As measured, the (100) surface of Sn (I41/amd) has a work function of 4.4 eV ((100) face). We ran PBE on β-Sn(100) surface (space group #141) (11.9 Å thick layer) and found that its work function is 4.03 eV. We ran r2SCAN on CoPtSi₄(11-20) surface (space group #166) (5.9 Å thick layer) and found that its work function is 4.96 eV. When a free-standing 2D crystal of 1T-CrTe₂ (N = 2 layers) is calculated with RPBE, the work function is 4.97 eV. As measured, TaS2 (P63/mmc) has a work function of 5.6 eV. We ran PBE+D3(BJ) on a free-standing 2D crystal of 3R-TaS₂ (N = 4 layers) and found that its work function is 5.96 eV. We ran r2SCAN on α-ZrSi(100) surface (space group #62) (6.9 Å thick layer) and found that its work function is 2.62 eV. We ran r2SCAN on the (100) surface of YNi2Si2 (space group I4/mmm) (3.9 Å film) and found that its work function is 4.34 eV. When the (0001) surface of FeCo2 (space group P-3m1) (12.3 Å film) is calculated with PBEsol, the work function is 5.11 eV. We ran PBEsol on the (0001) surface of Ni3Sn (space group P63/mmc) (4.2 Å film) and found that its work function is 4.74 eV. As measured, NbN (phase not stated) has a work function of 3.92 eV. We ran PBE on the (11-20) surface of WC-type NbN (space group P-6m2) (10.3 Å film) and found that its work function is 4.07 eV. As measured, PdSe2 (puckered pentagonal layered, Pbca) has a work function of 4.88 eV (film, 20 layers, Kelvin probe force microscopy). When pyrite PdSe₂(001) surface (12.7 Å thick layer) is calculated with PBEsol, the work function is 4.88 eV. When a (111) surface slab of NbZn₃ (about 9 Å thick, with iridium in place of the outermost zinc) is calculated with PBE, the work function is 5.05 eV. We ran r2SCAN on TaRuN(100) surface (space group #129) (4.5 Å thick layer) and found that its work function is 4.39 eV.